Calculated properties

Within DFT-PBEsol, Na3Ag3O2I2 in P-4m2 (+1% isotropic strain within the (001) plane) is found to have an elastic strain energy of 0.568 meV/atom and a direction-averaged in-plane stress σ_ip (positive for tension) of 0.540 GPa.
Within DFT-PBE, ordered Ge0.8125Si0.1875 in Cm (-1.5% uniaxial strain parallel to [010]) is found to have a d_max from Si to its first coordination shell of 2.458 Å and an average transverse strain of 0.272 %.
In the lab, PtCo (CuAuI type, P4/mmm) shows an ordered moment of 1.6 μB (for Co, ordered). Within SCAN, L11 PtCo is found to have a DOS near E_F (about ±0.2 eV) of 0.790 states/eV per atom, an average Fermi velocity of 4.628 10⁵ m/s, a spin polarization ratio near the Fermi energy of -60.59 % and a maximum local spin moment of 2.012 μB.
Within DFT-PBEsol, Cu2InGaO4 in P-3m1 (+1.2% uniaxial strain parallel to [1-100]) is found to have a cell volume per atom of 12 Å³ per atom.
Al3P2As in Imm2 was studied in DFT-r2SCAN, where its speed of sound (longitudinal, polycrystalline) equals 7.331 km/s, its transverse acoustic velocity v_T in polycrystalline form equals 4.192 km/s and its Debye temperature from elastic wave velocities equals 500.7 K.
GeSiO4 in P2 was studied in DFT-PBE, where its formation energy from the elements equals -2.2 eV per atom.
SnCdS2 in P4/mmm was studied in DFT-PBEsol, where its lowest optical phonon frequency at Γ (imaginary shown as negative) equals 51.14 cm⁻¹.
Ge4SSe2Te in Pmm2 was studied in DFT-PBEsol, where its density ρ equals 5.645 g/cm³, its mean NN distance equals 2.656 Å, its lattice constant a equals 3.928 Å, its b-axis length equals 5.623 Å, its length of lattice vector c equals 8.099 Å and its ⟨d_NN⟩ (Ge site, 6-fold coordination) equals 2.826 Å.
Within DFT-PBEsol, ScTaO4 in C2/c (on the lattice of YTaO4) (remark: without LO-TO splitting) is found to have a maximum zone-center phonon frequency (no LO-TO splitting) of 739 cm⁻¹.
Within DFT-PBEsol, ordered Ga0.125Al0.875N in Cm (5 GPa) is found to have a directionally averaged hole effective mass (harmonic mean) of 0.684 mₑ.
Within PBE0, ordered Sb2S0.5Te2.5 in Pm is found to have a theoretical lowest direct band-gap energy E_dir of 1.048 eV.
Within SevenNet-l3i5 (machine-learned potential), RbBrF6 in R-3 is found to have a cell volume per atom of 17 Å³ per atom.
Within DFT-PBE, ordered Ga0.2Al0.8Sb in R3m is found to have a lattice constant a of 4.406 Å, a length of lattice vector c of 53.91 Å, a density ρ of 4.323 g/cm³, a mean NN distance of 2.696 Å, a min. Al–1NN distance of 2.696 Å and a d_max from Al to its first coordination shell of 2.701 Å.
Measurements on LiInO2 (tetragonal, I41/amd) find a band gap of 4.0 eV (powder, UV-vis diffuse reflectance). lithium indium oxide in R-3m was studied in DFT (LDA), where its theoretical band-gap energy equals 2.5 eV.
Ba2TiSnO6 in Pmm2 (+2.4% biaxial strain in (100), no Poisson relaxation) was studied in MACE-MPA-0 (machine-learned potential), where its elastic strain energy equals 12.92 meV/atom and its direction-averaged in-plane stress σ_ip (positive for tension) equals 5.715 GPa.
hexagonal La2O3 in P-3m1 (+1.5% biaxial strain in the (10-10) plane) was studied in r2SCAN+D4 (remark: doubtful), where its directionally averaged hole effective mass (harmonic mean) equals 1.567 mₑ.
Experimentally, PtPb4 (P4/nbm) at ambient pressure has a = 6.66, c = 5.97 Å. PtPb4 in P4/nbm (3 GPa) was studied in DFT-PBEsol, where its lattice constant a equals 6.640 Å, its length of lattice vector c equals 5.751 Å, its density ρ equals 13.41 g/cm³, its mean NN distance equals 2.869 Å, its min. Pb–1NN distance equals 2.869 Å and its d_max from Pb to its first coordination shell equals 3.692 Å.
Measurements on unstrained SiC (R3m) find a volume of 10.36 Å³/atom (diffraction). 4H-silicon carbide in P6_3mc (+2.25% isotropic strain within the (0001) plane) was studied in non-SCC DFTB (tight binding), where its cell volume per atom equals 11 Å³ per atom.
Within DFT-PBEsol, TaW5Mo2 in Pm (-2% isotropic strain within the (010) plane) is found to have a lattice constant a of 2.687 Å, a b-axis length of 4.547 Å, a length of lattice vector c of 10.15 Å, a density ρ of 17.36 g/cm³, a mean NN distance of 2.663 Å and a min. W–1NN distance of 2.654 Å.
Al7P4As3 in R3m was studied in PET-OMat-S (machine-learned potential), where its modulus of rigidity (Hill average) equals 43.27 GPa, its Hill-averaged Young's modulus equals 108.8 GPa, its elastic stiffness constant C11 equals 140.6 GPa, its elastic stiffness constant C12 equals 46.01 GPa, its elastic stiffness constant C13 equals 37.64 GPa and its elastic stiffness constant C33 equals 150.3 GPa.
Fe3In2 in R-3m was studied in DFT-PBEsol, where its net magnetic moment μ equals 1.2 μ_B/atom.
Within GFN1-xTB (tight binding), IrPtNi6Si8 in Pm (-2.4% isotropic strain within the (001) plane) (remark: doubtful: it relaxed to a cell whose proportions differ from the given one's by over 8%) is found to have a cell volume per atom of 14 Å³ per atom.
TaNi2 in I4/mmm was studied in DFT-PBE, where its formation energy from the elements equals -0.3 eV per atom.
TaMoSe3Te in P3m1 was studied in DFT (LDA), where its DOS near E_F (about ±0.2 eV) equals 0.664 states/eV per atom.
MoSeS in P-6m2 (+0.75% biaxial strain in the (0001) plane) was studied in PBE+D3(BJ), where its directionally averaged hole effective mass (harmonic mean) equals 0.815 mₑ, its elastic strain energy equals 1.442 meV/atom and its direction-averaged in-plane stress σ_ip (positive for tension) equals 1.827 GPa.
Within DFT-r2SCAN, KCr3As5O19 in Cm is found to have a net magnetic moment μ of 0.2 μ_B/atom.
RuAl3Cu2 in P4mm (1.5 GPa) was studied in DFT-PBE, where its DOS near E_F (about ±0.2 eV) equals 0.566 states/eV per atom.
Experiment gives Au (Fm-3m) a shear modulus of 27 GPa (approximate value), a Young's modulus of 80 GPa, a C11 of 186 GPa (single crystal, 298 K, adiabatic) and a C12 of 161 GPa (single crystal, 298 K). Within DFT-PBE, face-centered cubic gold is found to have a DOS near E_F (about ±0.2 eV) of 0.290 states/eV per atom, an average Fermi velocity of 13.31 10⁵ m/s, a modulus of rigidity (Hill average) of 18.84 GPa, a Hill-averaged Young's modulus of 54.11 GPa, an elastic stiffness constant C11 of 155.1 GPa and an elastic stiffness constant C12 of 132.9 GPa.
Within PET-OMAD-S (machine-learned potential), HfSi2O6 in C2 is found to have a cell volume per atom of 16 Å³ per atom.
Within DFT-PBE, WMo3S4Te4 in Pm (-1.5% biaxial strain in the (001) plane) is found to have a directionally averaged hole effective mass (harmonic mean) of 1.996 mₑ.
RuNiGe4 in R-3m was studied in DFT-r2SCAN, where its lattice constant a equals 4.067 Å, its length of lattice vector c equals 20.16 Å, its density ρ equals 7.767 g/cm³ and its mean NN distance equals 2.473 Å.
Within DFT-PBEsol, Ti3Nb2N5 in Immm (+1% isotropic strain within the (001) plane) is found to have a DOS near E_F (about ±0.2 eV) of 0.454 states/eV per atom and a direction-averaged in-plane stress σ_ip (positive for tension) of 5.490 GPa.